CsCl-type CaPd; PBE; volume 22 Å³/atom
MgK₂I₄ (I4/mmm); r2SCAN; volume 42 Å³/atom
Mg₂SrSb₂ (P-3m1), +1% equibiaxial strain in (0001); r2SCAN; volume 31 Å³/atom; vs lab value: unstrained Mg2SrSb2 (P-3m1): volume 29.96 Å³/atom (diffraction)
alpha-ThSi2-type lanthanum disilicide (I4₁/amd); PET-OMAD-S (machine-learned potential); volume 21 Å³/atom
hcp lutetium, P = 8 GPa; PET-MAD-S 1.6 (machine-learned potential); volume 24 Å³/atom; vs lab value: Lu (P63/mmc) at ambient pressure: volume 29.50 Å³/atom (diffraction)
rock-salt ZrC (Fm-3m), +3% uniaxial strain along [110]; PBEsol; volume 13 Å³/atom; vs lab value: unstrained ZrC (Fm-3m): volume 12.98 Å³/atom (298 K, diffraction)
sphalerite zinc(II) selenide, P = 2 GPa; r2SCAN+D3(BJ); volume 22 Å³/atom; vs lab value: ZnSe (F-43m) at ambient pressure: volume 22.76 Å³/atom (diffraction)
PbCd₂S₃ (I-4m2); PET-MAD-S 1.6 (machine-learned potential); volume 28 Å³/atom
ScZr₃ (Pm-3m); PBEsol; volume 22 Å³/atom
alpha-lithium aluminum oxide; rigid-ion Morse (force field); volume 8 Å³/atom; vs lab value: LiAlO2 (P41212): volume 10.52 Å³/atom (diffraction)
rock-salt BaSe (Fm-3m), at 1 GPa; TPSS; volume 36 Å³/atom; vs lab value: BaSe (Fm-3m) at ambient pressure: volume 35.94 Å³/atom (diffraction)
lead metaniobate (PbNb₂O₆) (P-31m); PET-MAD-S 1.6 (machine-learned potential); volume 15 Å³/atom; vs lab value: PbNb2O6 (R3m): volume 13.62 Å³/atom (diffraction)
wurtzite ZnS (P63mc), at 5 GPa; PBEsol; volume 18 Å³/atom; vs lab value: ZnS (P63mc) at ambient pressure: volume 19.81 Å³/atom (diffraction)
AlGaIn₂As₄ (P-42m); PBEsol; volume 25 Å³/atom
B3 beryllium selenide; LDA; volume 16 Å³/atom
hcp Mg (P63/mmc), +0.5% biaxial strain in the (0001) plane; r2SCAN; volume 23 Å³/atom; vs lab value: unstrained Mg (P63/mmc): volume 23.24 Å³/atom (diffraction)